With HSE06 hybrid DFT, we obtain for Ga7Ti8RuF48 (space group P-1) a V/N of 13.7 Å^3/atom.

In experiments on GeI2 (P-3m1), the band gap is 2.59 eV (optical measurement). With r²SCAN+U+rVV10, we obtain for CdI2-type GeI₂ a theoretical minimum direct energy gap of 2.22 eV.

With r2SCAN meta-GGA, we obtain for WRh₇ (space group #225) a V/N of 13.9 Å^3/atom.

With r2SCAN meta-GGA, we obtain for MgZn₂As₂ (space group #164) a shear modulus G of 36 GPa and a Young modulus of 92 GPa.

Calculations on Ga₂AlAsTe₃ (space group #1) with an optimally tuned hybrid with spin-orbit coupling yield a theoretical band gap of 1.63 eV.

With r2SCAN meta-GGA, we obtain for La₈Ir₂₄Al₁₅Si (space group #35) a magnetic moment per atom of 0.00 μB per atom.

Calculations on La₁₁Au₁₂ZnBi₁₆ (space group #1) with HSEsol yield a mass per unit volume of 11.30 g/cm3 and a signed distance to the hull of all other phases (positive above) of 44 meV/atom.

Calculations on the (0001) surface of Ta2GaC MAX phase (space group P63/mmc) with r2SCAN meta-GGA yield a surface energy σ of 2.48 J/m2.

With r2SCAN meta-GGA, we obtain for LiNi₃Ga₄(0001) surface (space group #166) (spin polarization neglected) an electron work function of 3.30 eV.

With r²SCAN+rVV10, we obtain for Hg12Sn (space group Im-3) an elongation of the equilibrium crystal shape of 1, a Wulff shape flatness of 1, a surface energy weighted by Wulff facet area fractions of 0.47 J/m2, a formation energy at a particle size of 5 nm of 0.117 eV atom⁻¹, a Wulff crystal sphericity of 0.98 and a contribution of {100} to the surface area of the equilibrium crystal shape (ECS) of 6.3 %.

Calculations on CrMnB₃ (space group #63) (spin polarization neglected) with r2SCAN meta-GGA yield a V/N of 7.6 Å^3/atom.

As measured, CaMoO4 (I41/a) has a band gap of 4.76 eV (single crystal, optical absorption edge). With G₀W₀@r²SCAN, we obtain for scheelite-type CaMoO₄ a theoretical Eg (G0W0) of 5.72 eV.

Calculations on Cu3Au-type Pt₃Sn(110) surface with r²SCAN+rVV10 yield a surface energy σ of 2.01 J/m2.

Calculations on KLuMnWO₆ (space group #4) with r²SCAN+U yield a largest site-resolved magnetic moment of 4.12 Bohr magnetons, a μ_0M_s of 0.00 T and a min(E_non-FM) − EFM of -3 meV per magnetic atom.

Calculations on Hf₂NbAl(041) surface (space group #63) with r2SCAN meta-GGA yield an electron work function of 3.88 eV.

Calculations on CaSn₂O₃ (space group #62) with r²SCAN+rVV10 yield a V/N of 17.9 Å^3/atom.

With HSE06 hybrid DFT, we obtain for ordered Ga₀.₇₅Al₀.₂₅N (space group #31) a ΔHf of -0.80 eV atom⁻¹.

With r²SCAN+U, we obtain for CaW₃O₉ (space group #11) a ΔHf of -2.42 eV atom⁻¹.

Calculations on SrCa₂V₂O₈ (space group #148) with r²SCAN+U yield a magnetic moment per atom of 0.00 μB per atom.

With r²SCAN+rVV10, we obtain for Ba₆In₅N (space group #167) a mass per unit volume of 5.47 g/cm3, a signed distance to the hull of all other phases (positive above) of -16 meV/atom, a crystal binding energy relative to isolated atoms of 3.26 eV atom⁻¹ and a total DOS at the Fermi energy of 0.60 per eV per atom.

Calculations on TlBrCl (space group Fmm2) with r²SCAN+rVV10 yield a V/N of 34.7 Å^3/atom.

Calculations on WNiB₂ (space group #62) with r2SCAN meta-GGA yield a bulk modulus B of 326 GPa.

With r2SCAN meta-GGA, we obtain for the Cl interstitial (Clᵢ) in CoNi₇Si₈ (space group #2) an excess volume of the cell with one added Cl atom over the pristine cell of 25.1 Å^3 and a M_tot(host cell + one Cl atom) − M_tot(host cell) of 0.00 Bohr magnetons.

With r²SCAN+rVV10, we obtain for Cs₂HgTe(111) surface (space group #225) a surface energy σ of 0.25 J/m2.

With r²SCAN+rVV10, we obtain for Zn2SnSiN4 (space group Pmn21) a ΔHf of -0.57 eV atom⁻¹.

Calculations on the Na interstitial (Naᵢ) in Hf₂ON₂ (space group #1) with the study of a defect (r²SCAN, against HSE06's band edges) yield a formation energy of the defect with the Fermi level at mid-gap, under growth conditions that favour it of 2.59 eV and an interstitial E_f at EF = Eg/2 (elemental chemical potential) of 1.90 eV.

Calculations on a neutral Pt vacancy (V_Pt) in Pt₅AlSb (space group #123) with r²SCAN with the RPA's correction yield a RPA-corrected platinum vacancy formation energy of 1.16 eV.

Experimentally, MgCr2O4 (Fd-3m) has a volume of 10.33 Å³/atom (diffraction). Calculations on CaTi2O4-type MgCr₂O₄ with r²SCAN+U yield a V/N of 9.4 Å^3/atom.

Calculations on Na₂Sr₆Ni(110) surface (space group #225) (spin polarization neglected) with r2SCAN meta-GGA yield a surface energy σ of 0.35 J/m2.

With r2SCAN meta-GGA, we obtain for ZrNbCu (space group #129) a mass per unit volume of 7.83 g/cm3, a signed distance to the hull of all other phases (positive above) of 34 meV/atom, a crystal binding energy relative to isolated atoms of 5.41 eV atom⁻¹ and a total DOS at the Fermi energy of 0.84 per eV per atom.

With r2SCAN meta-GGA, we obtain for Cu₂CdGeTeSe₃(010) surface (space group #8) a surface energy σ of 0.43 J/m2.

Calculations on ScTaN₂(101̄1) surface (space group #194) with r2SCAN meta-GGA yield an electron work function of 3.45 eV.